First-principles data

Calculations on MoCo2Al [Fm-3m] with LDA yield a density of states within about 0.2 eV of the Fermi level of 1.180 states/eV per atom, a mean Fermi velocity of 2.031 10⁵ m/s, a spin polarisation near the Fermi level of -36.64 % and a largest spin moment on one atom of 0.742 μB.
Calculations on ordered TiNbSi1.5Ge0.5 [Pmm2] with PBEsol yield a lattice constant a of 3.568 Å, a lattice constant b of 4.529 Å, a lattice constant c of 7.512 Å, a density of 5.998 g/cm³ and a mean distance to the nearest neighbour of 2.556 Å.
Calculations on TaVO5 [Pmn2_1] (biaxially strained by +3% in the (100) plane) with PET-OMat-S (machine-learned potential) yield a volume of 13.9 Å³ per atom. In experiments on unstrained TaVO5 (Pnma), the volume is 16.19 Å³/atom (diffraction).
With r2SCAN, we obtain for LaF3 [Pm-3m] a calculated band gap of 7.60 eV. As measured, LaF3 (P-3c1) has a band gap of 9.7 eV.
With LDA, we obtain for ScBiAl2O6 [I-42m] a formation energy of -2.93 eV per atom.
With LDA, we obtain for ordered Ta0.5Nb0.5N [P-6m2] (ε_[11-20] = +3%, uniaxial) a lattice constant c of 5.679 Å, a density of 11.74 g/cm³, a mean distance to the nearest neighbour of 2.195 Å, a shortest distance from Nb to its first shell of neighbours of 2.202 Å, a longest distance from Nb to its first shell of neighbours of 2.230 Å and a mean transverse strain of -0.668 %.
Calculations on LiBaGaP2 [I-4m2] (ε_[001] = +2%, uniaxial) with GW (G0W0 from PBE) yield a calculated band gap of 1.13 eV.
With GFN1-xTB (tight binding), we obtain for TiSi3C4 [R3m] a bulk modulus of 191 GPa.
With HSE06@PBE, we obtain for an isolated sheet of ordered In0.5Ga0.5S a calculated smallest direct gap of 3.075 eV.
With PET-OMat-S (machine-learned potential), we obtain for SnSi3CGe3 [Amm2] a lowest optical phonon at the zone centre (negative if imaginary) of 44.79 cm⁻¹.
Calculations on lithium lanthanum double tungstate (LiLaW2O8) [I-4] (biaxially strained by -1% in the (001) plane) with PET-OMAD-S (machine-learned potential) yield an energy relative to the unstrained cell of 0.890 meV/atom and a mean in-plane stress, positive in tension of -1.141 GPa.
With PBEsol, we obtain for PbSrZr2O6 [R3m] a calculated smallest direct gap of 3.699 eV.
Calculations on Sn2NF4I [Pmmm] with PET-MAD-S 1.6 (machine-learned potential) (remark: without LO-TO splitting) yield a highest zone-center phonon frequency of 789 cm⁻¹.
Calculations on In2O3 [P-4m2] with LDA (remark: doubtful: it includes the strain energy of another functional's geometry) yield an energy relative to the Ia-3 structure of 363.5 meV/atom.
With AM05, we obtain for PdNi [P-6m2] (biaxially strained by -0.75% in the (10-10) plane) a volume of 12.6 Å³ per atom.
With revPBE, we obtain for α-quartz silicon dioxide (biaxially strained by -1.2% in the (0001) plane) (remark: doubtful) a hole mass (harmonic mean over directions) of 3.379 m_e.